{"compound": "Ba2MnO3", "space_group": "C2221", "method": "r2SCANh", "computed band gap [eV]": 3.0}
{"compound": "Li4PtN2", "space_group": "Immm, orthorhombic", "method": "DFT-r2SCAN", "computed band gap [eV]": 0.6}
{"compound": "AlPS4", "space_group": "P-42c", "method": "DD-RSH-CAM", "computed band gap [eV]": 4.7}
{"compound": "MgAgAs", "space_group": "F-43m, cubic", "method": "HSEsol", "computed band gap [eV]": 0.1}
{"compound": "Li3AlO3", "space_group": "P-31m, trigonal", "method": "DFT-HSE06", "computed band gap [eV]": 6.3}
{"compound": "LiBeGeO3", "space_group": "P-1, triclinic", "method": "DFT-HSE06", "computed band gap [eV]": 5.5}
{"compound": "chalcopyrite CuInTe2", "method": "HSEsol", "computed band gap [eV]": 1.1, "expt.": "band gap 0.95 eV"}
{"compound": "K3CuO2", "space_group": "Ibam, orthorhombic", "method": "DFT-HSE06", "computed band gap [eV]": 3.2}